Calculated properties

ordered Sc0.75In0.25N [No. 123], uniaxially strained by -1% along [100]
functional: GGA-PBE
calculated band gap: 0.26 eV

Na3SbO4 [No. 218], (111) in-plane biaxial strain of +1%
functional: HSE06@PBE
calculated band gap: 4.08 eV

ordered In0.25Al0.75As [No. 8], uniaxial [001] strain of +2%, laterally clamped
functional: HSE
calculated band gap: 1.88 eV

TiGe [No. 129], using the TiCu cell parameters
functional: rSCAN
calculated band gap: 0.00 eV

Ge2Si5C [No. 25], [010], [001] shear strain component = +3.6%
functional: GFN1-xTB (tight binding)
calculated band gap: 0.00 eV

Hf2WTiO8 [No. 12], (010) in-plane biaxial strain of +0.8%
functional: LDA
calculated band gap: 0.00 eV

IrCoNiSi6 [No. 107], (001) in-plane biaxial strain of -1.5%
functional: r²SCAN
calculated band gap: 0.00 eV

InGa2P3 [No. 156]
functional: GGA-PBEsol
calculated band gap: 0.94 eV

K [Fm-3m]
functional: TPSS
calculated band gap: 0.00 eV
experiment: K (bcc, Im-3m): band gap 0 eV (a metal, no gap)

ordered W0.5Mo0.5SSe [No. 187], (0001) in-plane biaxial strain of -1.5%
functional: GW (G₀W₀@PBE)
calculated band gap: 1.28 eV
experiment: W0.5Mo0.5SSe (alloy, P63/mmc): optical gap 1.74 eV (nanostructure, UV-Vis absorbance)

spinel MgRh2O4
functional: HSE06@PBE
remark: doubtful: the step to a band edge, which was taken from another method's bands, may not hold here
calculated band gap: 2.99 eV

BaMgSTe [No. 160]
functional: HSE
calculated band gap: 2.51 eV

Al3As2Sb [No. 156], using the Al3P2Sb cell parameters
functional: RPBE
calculated band gap: 0.55 eV

Pb7SnS4Se4 [No. 65]
functional: GGA-PBE
calculated band gap: 0.00 eV

NaCuRe2O8 [I-4]
functional: r²SCAN
calculated band gap: 2.08 eV

ordered Hf0.5Zr0.5SiO4 [No. 21], uniaxial [100] strain of +1%, laterally clamped
functional: GGA-PBE
calculated band gap: 3.60 eV